crystal; symmetry; system; theory; remark; result; expt.
Be2Zn5S7; R3m; -; r2SCAN; -; volume 18.1 Å³ per atom; -
SiSn; I-4; -; evGW@r2SCAN; -; theoretical band gap 0.90 eV; -
RhCo; R3̄m; -; vdW-DF-cx; -; "density of states within about 0.2 eV of the Fermi level 1.595 states/eV per atom; mean Fermi velocity 3.507 10⁵ m/s; spin polarisation near the Fermi level -10.91 %; largest spin moment on one atom 1.636 μB"; -
Zr₂Sn; P4/nmm; -; TM; -; formation energy -0.59 eV per atom; -
TaNi; Pnma; -; HSE06; -; formation energy -0.15 eV per atom; -
Ga4Al3As7; R3; at 6 GPa; PBEsol; -; hole mass (harmonic mean over directions) 0.184 m_e; -
InSbS3; P3m1; on the lattice of InSbSe3; N12-SX; -; theoretical smallest direct gap 1.714 eV; -
Ag₄InGa; Cmcm; (100) plane strained biaxially by -0.5%; HSE06; -; "density of states within about 0.4 eV of the Fermi level 0.198 states/eV per atom; energy relative to the unstrained cell 0.436 meV/atom; mean in-plane stress, positive in tension -0.822 GPa"; -
Ga₂AlB₃N₆; P6̄2m; -; M06; -; theoretical smallest direct gap 4.201 eV; -
Na₂LiRhH₆; P3̄m1; -; PBEsol+SOC; -; electron effective mass 0.56 electron masses; -
C₄H₆O₂; Fdd2; -; r2SCAN+D3(BJ); doubtful; hole mass (harmonic mean over directions) 4.684 m_e; -
ZrRuSi; Ima2; -; PET-MAD-S 1.6 (machine-learned potential); -; formation energy -1.01 eV per atom; -
Hf₂Pt₃Cu₃; Pmmm; P = 3 GPa; r2SCAN; -; density of states within about 0.2 eV of the Fermi level 0.645 states/eV per atom; -
tristrontium aluminate (Sr₃Al₂O₆); I4/mmm; -; PBEsol; -; formation energy -3.00 eV per atom; Sr3Al2O6 (Pa-3): formation enthalpy = -844.79 kcal/mol (298 K)
C20H8S2; P21/c; at 6 GPa; r2SCAN+D3(BJ); -; volume 8.6 Å³ per atom; C20H8S2 (P21/c) at ambient pressure: volume = 10.75 Å³/atom (173 K, diffraction)
EuAu; Cmcm; +1.6% equibiaxial strain in (001), other strain components zero; r2SCAN; -; "density of states within about 0.2 eV of the Fermi level 1.180 states/eV per atom; mean Fermi velocity 2.624 10⁵ m/s; spin polarisation near the Fermi level 57.51 %; largest spin moment on one atom 6.565 μB; energy relative to the unstrained cell 3.579 meV/atom; mean in-plane stress, positive in tension 1.630 GPa"; -
TaRu; P4/mmm; +1.5% uniaxial strain along [001]; r2SCAN; doubtful: two programs disagree under PBEsol; extinction coefficient at 193 nm 3.281; -
GeAs4S7; P-3m1; -; rev-vdW-DF2; -; formation energy -0.21 eV per atom; -
ZrHg₂Sb; I4̄m2; -; r2SCAN; -; "density of states within about 0.2 eV of the Fermi level 0.501 states/eV per atom; mean Fermi velocity 4.602 10⁵ m/s; shear modulus (Hill average) 26.73 GPa; Young's modulus (Hill average) 73.04 GPa; elastic constant C11 120.2 GPa; elastic constant C12 87.37 GPa"; -
InAu₂SnBi; C2/m; -; TM; -; theoretical band gap 0.00 eV; -
TaTi₂O₆; P3̄1c; -; r2SCAN; -; magnetic moment 0.11 μB per atom; -
ScAg₃As₂O₈; C2/m; (100) plane strained biaxially by +2.4%; PBEsol; -; electron effective mass 0.37 electron masses; -
PtCu₃Al₆; P3m1; -; EAM (force field); -; volume 16.0 Å³ per atom; -
B2 TiRu; Pm-3m; +6.75% shear strain between [110] and [001]; AM05; -; "reflectance at 589 nm 61.00 %; refractive index at 589 nm 5.618; extinction coefficient at 589 nm 3.718; refractive index at 193 nm 0.869; extinction coefficient at 193 nm 2.885"; -
MnSnPAs; I2₁2₁2₁; -; HSE06; "not the ground state; doubtful: the result may owe much to the strain of another method's geometry"; theoretical band gap 0.00 eV; -
brannerite-type ZnV2O6; C2/m; +1.5% biaxial strain in the (010) plane; vdW-DF-C09; -; theoretical smallest direct gap 2.356 eV; unstrained ZnV2O6 (C2/m): smallest direct gap = 2.6 eV (powder, diffuse reflectance)
CoNi4; Immm; -; PET-OMat-S (machine-learned potential); -; bulk modulus 198 GPa; -
C2H4N2O2; P21/c; -; HISS+SOC; -; "theoretical smallest direct gap 5.490 eV; hole mass (harmonic mean over directions) 2.449 m_e"; -
C₂H₈ClN₅O; P1̄; -3% uniaxial strain parallel to [001]; optB86b-vdW; -; hole mass (harmonic mean over directions) 4.055 m_e; -
Sc₄As₃N; Pm3̄m; -; PBEsol; -; volume 17.9 Å³ per atom; -
Cs₂SnCl₅Br; I4mm; keeping the Cs₂GeCl₅Br lattice; LDA; -; theoretical smallest direct gap 1.901 eV; -
LiHfIrGe; F4̄3m; -; TASK; -; hole mass (harmonic mean over directions) 0.598 m_e; -